DFT results

formula & symmetry & system & functional & remark & result & observed \\
\hline
Hf3TiSe8 & - & sheet, +1% uniaxial strain in its plane, at right angles to a shortest lattice vector & DFT (PBE) & - & mean nearest-neighbour (NN) spacing 2.639 Å; geometric thickness (center to center of the outermost atoms) 3.182 Å; min. Hf–1NN distance 2.684 Å; d_max from Hf to its first coordination shell 2.694 Å; in-plane strain perpendicular to the loading direction -0.190 % & - \\
AgCu2Sn & F-43m & at 4 GPa & DFT (PBEsol) & - & lattice parameter a 6.221 Å; density 9.756 g/cm³; mean nearest-neighbour (NN) spacing 2.694 Å; min. Sn–1NN distance 2.694 Å; d_max from Sn to its first coordination shell 2.694 Å; volumetric change -3.126 % & - \\
ZrGe2Si3N8 & C2 & - & SevenNet-0 (machine-learned potential) & - & enthalpy of formation -0.68 eV/atom & - \\
Ga2SeS & - & sheet & DFT (PBE) & doubtful & VBM depth below vacuum 6.13 eV & - \\
Sr2CuSbO6 & Fm-3m & +2% strain along [001], no Poisson relaxation & DFT (PBEsol) & - & computed electronic band gap 0.00 eV & - \\
MgZnPI & - & sheet, uniaxial strain εyy = +2%, y in-plane and ⊥ shortest lattice vector & MACE-MPA-0+D3(BJ) (machine-learned potential) & without LO-TO splitting & highest Γ-point phonon frequency 378 cm-1 & - \\
Li2TaNbS6 & R3 & biaxially strained by +2% in the (0001) plane, cell otherwise fixed & DFT (PBE) & doubtful & orientationally averaged electronic relative permittivity εr,∞ 13.10; orientationally averaged refractive index in the long-wavelength limit 3.620 & - \\
Ga4AlPAs4 & R3m & - & DFT (PBEsol) & - & computed minimum direct band gap 0.797 eV & - \\
WSeTe & - & sheet & DFT (PBE) & - & enthalpy of formation -0.32 eV/atom & - \\
BaSrTi2O6 (BST50) & P4mm & - & PBEsol+U & - & computed electronic band gap 2.28 eV & BaSrTi2O6 (alloy, Pm-3m): band gap = 3.46 eV (film, optical absorption edge) \\
IrO2 & P42/mnm & at 8 GPa & DFT (PBEsol) & - & DOS within ~0.2 eV of EF 0.456 states/eV per atom; Drude plasma energy ħω_p averaged over directions 4.021 eV; intraband plasma energy for polarisation parallel to the basal plane 4.327 eV; Drude plasma frequency for light polarized along c 3.323 eV; directionally averaged resistivity–mean free path product 11.66 10⁻¹⁶ Ω m²; product of resistivity and electron mean free path in the ab plane 10.48 10⁻¹⁶ Ω m² & - \\
La2BiAlO6 & P4/mmm & - & SevenNet-0 (machine-learned potential) & - & lowest optical-branch frequency at the BZ center (negative for an imaginary mode) -276.4 cm-1 & - \\
Ni3Sn2Sb2 & C2/m & under biaxial strain of +1% in the (001) plane & DFT (PBE) & - & DOS within ~0.2 eV of EF 0.457 states/eV per atom; energy difference ΔE with respect to the unstrained lattice 1.774 meV atom⁻¹; half-trace of the in-plane stress tensor (compression negative) 1.458 GPa & - \\
BeZnO2 & I-42d & - & mBJ & - & effective mass of electrons 0.45 m0 & - \\
GaAl2As3 & Imm2 & - & GFN1-xTB (tight binding) & - & average volume per atom 22.4 Å^3/atom & - \\
TiSnSe4 & I-4m2 & - & DFT (PBEsol) & - & average volume per atom 27.5 Å^3/atom & - \\
In3Al2As2Sb3 & R3m & biaxially strained by +2% in the (0001) plane, cell otherwise fixed & DFT (PBE) & - & mean nearest-neighbour (NN) spacing 2.695 Å; min. Al–1NN distance 2.492 Å; d_max from Al to its first coordination shell 2.754 Å & - \\
Zr5C3Si2 & R-3m & - & DFT (LDA) & - & average volume per atom 15.0 Å^3/atom & - \\
rock-salt zirconium nitride & Fm-3m & - & DFT (PBEsol) & - & shear sound speed (polycrystalline) 4.644 km s⁻¹; Debye temperature from elastic constants 674.4 K & Debye temperature = 515 K (calorimetric, heat capacity) \\
Hf2ZrGeO8 & Pmm2 & - & DFT (PBE) & - & hole effective mass (harmonic mean over directions) 1.399 m0 & - \\
zinc-blende aluminum phosphide & F-43m & - & rSCAN & - & enthalpy of formation -0.78 eV/atom & formation enthalpy = -166.6 kJ/mol (sphalerite) \\
RbRu2Ge2 & Fddd & under biaxial strain of -2% in the (100) plane & DFT (PBE) & - & energy difference ΔE with respect to the unstrained lattice 6.495 meV atom⁻¹; half-trace of the in-plane stress tensor (compression negative) -2.293 GPa & - \\
GdFe4Al8 & I4/mmm & under biaxial strain of -1.6% in the (001) plane & DFT (r2SCAN) & - & DOS within ~0.4 eV of EF 0.477 states/eV per atom; degree of spin polarisation around EF -38.48 %; largest local spin magnetic moment μ_spin 6.962 μ_B & - \\
CrN (chromium nitride) & I4/mmm & - & DFT (PBEsol) & - & average volume per atom 8.5 Å^3/atom & CrN (Fm-3m): volume = 8.92 Å³/atom (diffraction) \\
Li3CuF6 & P2_1/c & - & SevenNet-0 (machine-learned potential) & - & average volume per atom 10.0 Å^3/atom & - \\
Ag4Cr3NiO8 & P2/m & - & PBE+U & - & largest local spin magnetic moment μ_spin 2.960 μ_B & - \\
β-silicon carbide & - & +3% strain along [110], no Poisson relaxation & DFT (PBEsol) & - & mean nearest-neighbour (NN) spacing 1.894 Å; min. C–1NN distance 1.894 Å; d_max from C to its first coordination shell 1.919 Å & - \\
Mo2Co & Fm-3m & at 4.5 GPa & DFT (LDA) & - & average volume per atom 14.6 Å^3/atom & - \\
WTi3Si2Ge2 & Pm & -3.6% biaxial strain in the (001) plane, other dimensions held & DFT (r2SCAN) & - & mean nearest-neighbour (NN) spacing 2.602 Å; min. Ti–1NN distance 2.603 Å; d_max from Ti to its first coordination shell 2.946 Å & - \\
BiFeO3 & R3c & -1% biaxial strain in the (10-10) plane & DFT (LDA) & - & degree of spin polarisation around EF -67.28 %; largest local spin magnetic moment μ_spin 2.108 μ_B; energy difference ΔE with respect to the unstrained lattice 1.400 meV atom⁻¹; half-trace of the in-plane stress tensor (compression negative) -1.763 GPa & unstrained BiFeO3 (R3c): ordered moment = 3.8 μB (for Fe, approximate) \\
Hf2ZrVO8 & Cmmm & under biaxial strain of -2.4% in the (001) plane & SCAN & - & magnetization M 0.08 μB per atom & - \\
GeTaCSn & P3m1 & - & DFT (PBEsol) & - & lattice parameter a 3.399 Å; lattice constant c 22.77 Å; density 8.405 g/cm³; mean nearest-neighbour (NN) spacing 2.301 Å; min. Ge–1NN distance 2.646 Å; d_max from Ge to its first coordination shell 3.399 Å & - \\